Benchmark for Na2SrP2S6·8H2O (C2/c)

Volume: calculated: r2SCAN+rVV10 12.39 Å³/atom | lab: 12.73 Å³/atom (223 K, diffraction)